When hcp Ag is calculated with r2SCAN, the mean atomic volume is 17.3 Å3/atom. As measured, it has a volume of 17.81 Å³/atom (diffraction).
We ran r2SCAN on Os2GaAl3 (space group Amm2) and found that its shear modulus μ is 152 GPa and its modulus of elasticity is 366 GPa.
When Mn(OH)F (space group P-3m1) is calculated with r2SCAN+U+rVV10 (remark: the magnetic order is undecided), the magnetization M is 0.00 μB/atom.
We ran r2SCAN on Ba3In4O9 (space group R32) and found that its calculated direct band gap is 2.29 eV.
We ran r2SCAN on the (10-12) facet of Ni2Ge (space group P6_3/mmc) (non-spin-polarized) and found that its surface energy σ is 1.57 J/m2.
We ran HSE06 on Ag2MgSiSe4 (space group I-42m) and found that its calculated VBM–CBM gap is 1.83 eV.
When BiAlO3 (space group Pmc2_1) is calculated with r2SCAN, the mean atomic volume is 11.9 Å3/atom.
We ran r2SCAN+rVV10 on the (130) facet of GaAlN2 (space group Pmc2_1) and found that its surface energy σ is 2.42 J/m2.
When the (001) surface of BeGaB3O7 (space group P21/m) is calculated with r2SCAN, the surface energy σ is 1.13 J/m2.
When Sr2CaSbBO3 (space group P6_3/mmc) is calculated with r2SCAN, the magnetization M is 0.00 μB/atom.
When the (132) facet of Na2Mo2O7 (space group C2/m) is calculated with PBEsol, the surface energy σ is 0.29 J/m2.
When C14 TaCr2 is calculated with r2SCAN, the magnetization M is 0.00 μB/atom.
We ran r2SCAN+U on tetragonal CuCr2O4 (space group I4_1/amd) and found that its shear modulus μ is 83 GPa and its modulus of elasticity is 218 GPa.
When ScZr5ZnSb (space group Immm) is calculated with r2SCAN+rVV10, the average vacancy-set energy is 1.80 eV.
We ran r2SCAN+rVV10 on WMoTe4 (space group P-6m2) and found that its magnetization M is 0.00 μB/atom.
We ran r2SCAN+rVV10 on the (310) facet of Sc3MgN (space group Pm-3m) and found that its surface energy σ is 1.70 J/m2.
We ran r2SCAN+rVV10 on the (10-12) facet of NaSnP (space group P6_3mc) (remark: may be polar) and found that its surface energy σ is 0.76 J/m2.
When CaAs2O6 (space group P-31m) is calculated with SCAN, the formation energy is -1.96 eV/atom.
When Rb2Ca3Bi2O9 (space group R32) is calculated with r2SCAN0, the magnetization M is 0.00 μB/atom.
We ran PBEsol on Sc6Hf21C25 (space group R-3m) and found that its calculated VBM–CBM gap is 0.00 eV.
When V2W8Mo2O35 (space group P-1) is calculated with r2SCAN+rVV10, the volumetric mass density is 6.04 g/cm³, the energy relative to the most stable decomposition products is 22 meV per atom and the cohesive energy of the solid is 6.31 eV/atom.
We ran r2SCAN on ZrNi4P2 (space group P4_2/mnm) and found that its magnetization M is 0.00 μB/atom.
We ran r2SCAN on the (101) surface of NiPb (space group P4/nmm) (no spin) and found that its vacuum work function is 3.93 eV.
When Pt5Ag4B (space group P31m) is calculated with r2SCAN, the volumetric mass density is 15.45 g/cm³, the energy relative to the most stable decomposition products is 47 meV per atom, the cohesive energy of the solid is 4.72 eV/atom and the DOS at the Fermi level is 0.33 per eV per atom.
We ran r2SCAN on the (11-20) facet of MnRh3GaSi (space group P3m1) (remark: on (11−20), nearest to Rh) and found that its adsorption energy ΔE_ads of CH4 dissociated into neighboring fragments, calculated with r2SCAN is -0.02 eV.
When Ca2Ti5O9 (space group P-1) is calculated with r2SCAN+U, the formation energy is -3.17 eV/atom.
When monoclinic SrBiO3 is calculated with PBEsol, the calculated VBM–CBM gap is 0.43 eV.
When KCa2Ta3O10 (space group P2_1/c) is calculated with r2SCAN, the magnetization M is 0.00 μB/atom.
We ran HSEsol on chalcopyrite AgAlTe2 and found that its calculated direct band gap is 2.09 eV, its volumetric mass density is 5.43 g/cm³ and its energy relative to the most stable decomposition products is -61 meV per atom. Experimentally, it has a band gap of 2.35 eV.
When YNi4Ru (space group Cmmm) is calculated with r2SCAN, the maximum local magnetic moment is 1.09 Bohr magnetons, the magnetization is 0.43 T, the magnitude of the spin polarization at the Fermi level is 37 % and the energy by which FM order is favored over the best competing order is 28 meV per magnetic atom.
When Ti2Pt2GeSi (space group P-4m2) is calculated with r2SCAN, the calculated direct band gap is 1.09 eV.
When Na2GeO3 (space group Cmc21) is calculated with PBEsol, the volumetric mass density is 3.32 g/cm³ and the energy relative to the most stable decomposition products is -53 meV per atom. Measurements on it find a density of 3.31 g/cm³ (295 K).